Computed values

We ran PBEsol on cubic elemental manganese (Im-3m) (remark: not the ground state) and found that its density of states within about 0.2 eV of the Fermi level is 1.958 states/eV per atom, its mean Fermi velocity is 2.766 10⁵ m/s, its spin polarisation near the Fermi level is 48.71 %, its shear modulus (Hill average) is 62.64 GPa, its Young's modulus (Hill average) is 174.1 GPa and its elastic constant C11 is 281.0 GPa. When Mn (I-43m) is measured, the shear modulus is 76.5 GPa and the Young's modulus is 201.6 GPa (298 K).
We ran PBEsol on Fe9PtSn2 (Cmmm) and found that its lattice constant a is 5.258 Å, its lattice constant b is 15.78 Å, its lattice constant c is 3.739 Å, its density is 10.01 g/cm³, its mean distance to the nearest neighbour is 2.597 Å and its shortest distance from Pt to its first shell of neighbours is 2.607 Å.
When tetragonal AlZnCuMn (P4mm) (under 12 GPa pressure) is calculated with PBE, the volume is 12.1 Å³ per atom.
We ran PBEsol on an atomically thin sheet of VMoSe<sub>4</sub> and found that its work function is 5.42 eV.
When hexagonal ReMoS<sub>3</sub>Se (P-6m2) (+3% (0001) biaxial strain) is calculated with WC, the density of states within about 0.4 eV of the Fermi level is 0.496 states/eV per atom.
We ran PBEsol on rhombohedral MoTa<sub>3</sub>O<sub>6</sub> (R3) (uniaxial [0001] strain of -0.5%) and found that its mean transverse strain is 0.187 %.
We ran PBEsol on ZrO2 (Pca21) (remark: without LO-TO splitting) and found that its highest zone-center phonon frequency is 711 cm⁻¹. Experimentally, ZrO2 (monoclinic, P21/c) has a highest zone-centre phonon of 753 cm⁻¹ (powder, Raman spectroscopy).
When monoclinic Mn<sub>2</sub>SeTe (P2/m) (uniaxial [001] strain of -1.5%) is calculated with PBEsol+U, the largest spin moment on one atom is 4.534 μB.
We ran r²SCAN on kagome LuMn6Sn6 (P6/mmm) (remark: doubtful: it includes the strain energy of another functional's geometry) and found that its formation energy is -0.12 eV per atom.
We ran PBEsol on In2GaAl3N3As3 (Cm) and found that its density of states within about 0.4 eV of the Fermi level is 0.113 states/eV per atom.
We ran PBEsol on rock-salt tantalum(IV) carbide (Fm-3m) (+3% strain along [001], no Poisson relaxation) and found that its lowest optical phonon at the zone centre (negative if imaginary) is 461.5 cm⁻¹.
When orthorhombic AlInN<sub>2</sub> (Pna2<sub>1</sub>) (uniaxial [010] strain of -1%) is calculated with MACE-MPA-0 (machine-learned potential), the volume is 12.9 Å³ per atom.